{"formula": "Ba2Ru", "sg": "P-3m1", "case": "(0001) surface", "xc": "PBE", "work function [eV]": 2.12}
{"formula": "Ba2CrO4", "sg": "Pnma", "xc": "r2SCAN+U", "volume [Å³/atom]": 16.9, "measured": "Ba2CrO4 (Pna21): volume 16.76 Å³/atom (diffraction)"}
{"formula": "ZnNiF6", "sg": "P312", "xc": "r2SCAN+rVV10", "formation energy [eV/atom]": -2.03}
{"formula": "Sr2HI2", "sg": "R3m", "xc": "rev-vdW-DF2", "volume [Å³/atom]": 36.9}
{"formula": "2H-BP (thickness 20 µm, doping 4e15 cm⁻³)", "xc": "VASP (PBE)", "breakdown voltage [V]": 505, "peak field at breakdown [MV/cm]": 0.900, "field at which electrons ionise 10⁴ times per cm [MV/cm]": 1.13}
{"formula": "ThNiSn(101) surface", "sg": "Pnma", "xc": "RPBE", "energy of CH4's fragments side by side in RPBE [eV]": -0.02}
{"formula": "layer of sphalerite-structure GaN 10 micrometres thick containing 8 × 10¹⁵ dopants per cubic centimetre", "xc": "PBEsol", "energy above the binaries [meV per atom]": 6.5}
{"formula": "Ca3Ni8Rh", "sg": "R-3m", "xc": "r2SCAN", "volume [Å³/atom]": 14.5}
{"formula": "Y2AsI2", "sg": "R-3m", "xc": "vdW-DF-cx", "magnetic moment [μB/atom]": 0.00}
{"formula": "BaAl2", "sg": "Fd-3m", "xc": "PBE", "formation energy [eV/atom]": -0.22}
{"formula": "GaP containing 3×10¹⁶ cadmium atoms/cm³ at a strain of +0.6%", "xc": "effective-mass theory with HSE06 parameters and dopant level, in ionisation statistics", "freeze-out temperature [K]": 164}
{"formula": "InSe: monolayer InSe with 3 O and 1 Se added, structure a10cf1", "xc": "r2SCAN", "energy from the start [eV]": -7.34}
{"formula": "Li-doped CuGaSe2 (10^19 cm⁻³) grown at 800 °C with an anion share of 1 and a Cu share of 1", "xc": "VASP (PBEsol)", "acceptor level [eV]": 0.0408, "log10 of the compensating charge per cm³": 19.53, "supersaturation [eV]": -0.634}
{"formula": "WSe2: monolayer WSe2 with 2 O and 1 H added, and 1 Se removed, structure db9fe0", "xc": "Our DFT code (PBEsol)", "energy from the start [eV]": -0.28}
{"formula": "GaTeCl", "sg": "Pnnm", "xc": "the study of doping limits (r2SCAN+rVV10, against HSE06's band edges)", "p-type doping limit above the valence-band top [eV]": 0.33, "n-type doping limit below the conduction-band bottom [eV]": 0.49, "higher doping limit [eV]": 0.49}
{"formula": "K2Li3InS4", "sg": "Ibam", "xc": "r2SCAN", "computed least direct gap [eV]": 3.22}
{"formula": "Pd3Au/Pd(111) (ε = +1.5%, T = 120 °C)", "xc": "RPBE", "d-band centre [eV]": -1.64, "lowest exchange energy with the second layer [eV]": 0.34}
{"formula": "K2Pb2S3", "sg": "I2_13", "xc": "r2SCAN", "formation energy [eV/atom]": -0.96}
{"formula": "ScBe3AlC3(0001) surface", "sg": "R3m", "xc": "r2SCAN", "remark": "may be polar", "surface energy [J/m2]": 1.67}
{"formula": "LaRu", "sg": "Pm-3m", "case": "no spin", "xc": "PBE", "formation energy [eV/atom]": -0.02}
{"formula": "MgNbN2(001) surface", "sg": "I4_1/amd", "xc": "RPBE", "adsorption energy of H by RPBE [eV]": 0.12}
{"formula": "ErLuCl6", "sg": "C2/c", "case": "(11-1) surface", "xc": "r2SCAN+rVV10", "adsorption energy of CO by the try's functional [eV]": -0.69}
{"formula": "Mg2Ni3P", "sg": "R-3m", "xc": "r2SCAN", "volume [Å³/atom]": 12.6}
{"formula": "Zr2Co", "sg": "I4/mcm", "case": "(101) surface", "xc": "r2SCAN", "work function [eV]": 3.71}
{"formula": "CsMgCl3", "sg": "P6_3/mmc", "xc": "r2SCAN+rVV10", "hole self-trapping energy [eV]": 0.77, "depth of the self-trapped hole's level [eV]": 2.44}
{"formula": "Hg3PCl3", "sg": "R-3m", "xc": "r2SCAN+rVV10", "binding energy of a hydrogen-like donor [meV]": 14.28, "orbital radius of a hydrogen-like donor [Å]": 24.9, "static permittivity that screens a point charge": 21.2}
{"formula": "MoSCl", "sg": "F-43m", "xc": "HSE06+D3", "magnetic moment [μB/atom]": 0.00}
{"formula": "Sc3Si5 on Si, 1/3 Ga in plane 1, doped to 2.5 × 10²⁰ cm⁻³", "xc": "Our DFT code (LDA)", "electron barrier [eV]": 0.221, "work of separation [J/m²]": 2.96, "Fermi level's depth in the slab's own bands [eV]": 0.00, "log10 of the p-type contact resistivity [Ω cm²]": -8.81}
{"formula": "BaSc3N", "sg": "Pm-3m", "xc": "r2SCAN", "remark": "the magnetic order is undecided", "magnetic moment [μB/atom]": 0.06}
{"formula": "1:1:1 F/I/OLi-terminated Ge(111) surface (ε = −2%)", "xc": "HSE06", "ionisation potential [eV]": 4.73}
{"formula": "aluminum-doped 4H-SiC with a doping concentration of 10^20 cm⁻³, annealed at 1200 °C after growth at 2200 °C, an anion share of 1 and a hydrogen pressure of 10^−1 bar", "xc": "VASP (PBEsol with hybrid band edges)", "remark": "hydrogen from H2 or its compound with the anion, whichever gives it the lower chemical potential", "log10 of the holes per cm³": 17.61, "acceptor level [eV]": 0.354, "supersaturation [eV]": -0.288}
{"formula": "CoSbSe", "sg": "P2_1/c", "xc": "r2SCAN+rVV10", "formation energy [eV/atom]": -0.32}